Computed values

- SnGeO₄ in P2₁/m: PBE+D3(BJ) (remark: doubtful: it includes the strain energy of another functional's geometry) formation energy -1.61 eV/atom
- Tl₂VCS in P6̄m2: DFT (PBEsol) formation energy 0.29 eV/atom
- Ga2Al3As3Sb2 in Cm: DFT (PBE) formation energy -0.29 eV/atom
- Cd₂Bi₂S₄IBr in Cm: r2SCAN meta-GGA formation energy -0.69 eV/atom
- InGaAlN₃ in P3m1: r2SCAN meta-GGA (remark: doubtful: it includes the strain energy of another functional's geometry) formation energy -0.68 eV/atom
- ScAlO3 in R3c: BLYP (remark: doubtful: it includes the strain energy of another functional's geometry) formation energy -3.35 eV/atom
- YScAl2O6 in R3: SevenNet-l3i5 (machine-learned potential) formation energy -3.15 eV/atom
- MoSn₃O₈ in Cmmm: DFT (PBE) (remark: doubtful: it includes the strain energy of another functional's geometry) formation energy -1.68 eV/atom
- antifluorite Li₂O: r2SCAN meta-GGA (remark: doubtful: it includes the strain energy of another functional's geometry) formation energy -1.94 eV/atom; vs measured: formation enthalpy = -598 kJ/mol (298 K, Kubaschewski thermochemical tables)
- HfZr3NbN5 in Imm2: MACE-MPA-0 (machine-learned potential) formation energy -1.62 eV/atom
- PtNiGa₂ in P4/mmm: DFT-LDA (remark: doubtful: it includes the strain energy of another functional's geometry) formation energy -0.40 eV/atom
- Ga2ScAl3B2N8 in Cm: DFT (PBE) formation energy -0.94 eV/atom